1. rhombohedral chromium iodide (CrI3) (space group R-3), ultrathin sheet, layer number N = 1: HISS calculated Eg 2.2 eV [measured: CrI3 (R-3): optical gap 1.51 eV (film, 2 layers, 10 K, transmission absorption spectroscopy)]
2. Nb2RhCo (space group P4/mmm), neutral Co vacancy, 32-atom cell, from the pure elements: PBEsol E_f 2.0 eV
3. orthorhombic BCNb4 (space group Fdd2): PBEsol+DMFT calculated Eg 0.0 eV
4. triclinic magnesium molybdenum sulfide (MgMo3S4) (space group P-1), S-site Sb (site 3 of 4), 1 in every 16 substituted: r2SCAN energy of substitution 2.8 eV
5. Cd3SSeTe (space group Imm2): PBEsol enthalpy of formation -0.5 eV atom⁻¹
6. monoclinic intermetallic SrMg9Y2 (space group C2/m), Mg-site Pb (site 2 of 3), 1 in every 27 substituted: PBEsol density of electronic states g(E) within roughly 0.4 eV on either side of the Fermi level 0.803 states/eV per atom
7. hexagonal intermetallic Zr3IrRh2Zn3(10-10) surface (space group P-62m), 6.3-Å-thick slab: r2SCAN density of electronic states g(E) within roughly 0.2 eV on either side of the Fermi level 0.651 states/eV per atom
8. monoclinic AsIn5NP3(010) surface (space group Cm), 4.0-Å-thick slab: PBEsol VBM depth below vacuum 5.5 eV